Simulation summary

LDA gives H3InO3 (P2_1/c) a calculated band gap Eg of 2.83 eV. Experiment gives H3InO3 (Im-3) a band gap of 5.17 eV.

PBE gives CaCoSi2O6 pyroxene (non-spin-polarized) (remark: doubtful) a calculated band gap Eg of 0.00 eV.

HSE03 predicts that Cd2STe (P3m1) (P3m1 order with 12% unlike pairs) has a calculated band gap Eg of 0.59 eV.

PBEsol predicts that HgBiO2 (mercury bismuth oxide) (P6_3/mmc) has a calculated band gap Eg of 0.00 eV.

PBE predicts that ordered Ta0.8Nb0.2N (P-6m2) has a calculated band gap Eg of 0.00 eV.

vdW-DF-C09 predicts that CuBiSe2 (P3m1) has a calculated band gap Eg of 0.00 eV.

LAK predicts that Pd8Ge3Si (Pmm2) (at 8 GPa) has a calculated band gap Eg of 0.00 eV.

PBE0@PBE gives CdSnSiGeO7 (P1) (+2% (001) biaxial strain) a calculated band gap Eg of 4.38 eV.

GW (G0W0 from PBEsol) gives AlBN2 (P3m1) (-4.5% (0001) biaxial strain) a calculated band gap Eg of 4.80 eV.

PBE gives ScAlO3 (scandium aluminum oxide) (C2/c) a calculated band gap Eg of 3.97 eV.

r2SCAN predicts that an ultrathin sheet of HfPtS2Te2 has a calculated band gap Eg of 0.00 eV.

HSE06@PBE gives MgZnO2 (Pm) a calculated band gap Eg of 3.55 eV. Measurements on Mg0.5Zn0.5O (alloy) find a band gap of 4.5 eV (film).

PW91 predicts that the Ru-Co-Al compound RuCoAl2 (I4/mmm) (uniaxial strain ∥ [100]: +2%, transverse dimensions constant) has a calculated band gap Eg of 0.00 eV.

r2SCAN gives TiMoN2 (Cc) (-1.5% biaxial strain in the (100) plane) a calculated band gap Eg of 0.00 eV.

HSE06 gives ordered Ge0.5Si0.5P (P3m1) (pressurized to 2 GPa) a calculated band gap Eg of 1.24 eV.

PBEsol gives ordered Sc0.8Al0.2N (R-3m) (-1.2% (0001) biaxial strain) (remark: doubtful: the gap is so narrow that the bands may be crossed or inverted) a calculated band gap Eg of 0.10 eV.

LDA predicts that Co2SSe (C222) (on the lattice of Fe2SSe) has a calculated band gap Eg of 0.00 eV.

PBE predicts that rhombohedral LaAlO3 (R-3c) (+2% uniaxial strain along [0001]) has a calculated band gap Eg of 4.00 eV. Experiment gives unstrained LaAlO3 (R-3c) a band gap of 5.6 eV (single crystal, optical measurement).

PBEsol gives Nb2TiMoO8 (niobium titanium molybdenum oxide) (Cm) (remark: not the ground state) a calculated band gap Eg of 0.00 eV.

r2SCAN gives ordered Mo3Al0.5In0.5 (Pm-3) (constrained to the Nb6AlIn lattice) a calculated band gap Eg of 0.00 eV.

AM05 predicts that AgInTe2 (silver indium telluride) (R3m) (-2.4% (11-20) biaxial strain) has a calculated band gap Eg of 0.00 eV. Experimentally, unstrained AgInTe2 (I-42d) has a band gap of 0.95 eV (300 K, thermal gap).

HSE06@PBE gives Pb2AsTaO6 (Amm2) (+2% uniaxial deformation along [001]) a calculated band gap Eg of 1.69 eV.

LDA predicts that h-BN (P63/mmc) has a calculated band gap Eg of 3.40 eV. Experiment gives BN (P63/mmc) a band gap of 6.0 eV (hexagonal).

r2SCAN+rVV10 predicts that CuGaAsCl (R3m) has a calculated band gap Eg of 0.00 eV.

PBE0@PBE gives ordered Hg0.5Mg0.5S (P3m1) (-2% uniaxial deformation along [0001]) a calculated band gap Eg of 2.37 eV.

PW91 predicts that cubic double perovskite Sr2ZnMoO6 has a calculated band gap Eg of 2.05 eV. As measured, Sr2ZnMoO6 (I4/m) has a band gap of 2.7 eV (powder, diffuse reflectance).

rSCAN predicts that cubic SrTiO3 (Pm-3m) (+1.6% uniaxial strain along [111]) has a calculated band gap Eg of 2.23 eV. Experiment gives unstrained SrTiO3 (Pm-3m) a band gap of 3.2 eV (298 K).

HSE06@PBE predicts that InAl2Sb3 (indium aluminum antimonide) (Cm) (Cm ordering, 44% unlike pairs) has a calculated band gap Eg of 1.18 eV.

LDA gives AlBSb2 (Pmma) (at 3 GPa) a calculated band gap Eg of 0.00 eV.

PBEsol gives CsRbMnHgF6 (I-4m2) a calculated band gap Eg of 1.23 eV.

HSE06@PBE predicts that HfGe2SiO8 (P3) has a calculated band gap Eg of 6.10 eV.

rev-vdW-DF2 predicts that ScBN2 (Cm) (pressurized to 12 GPa) has a calculated band gap Eg of 0.24 eV.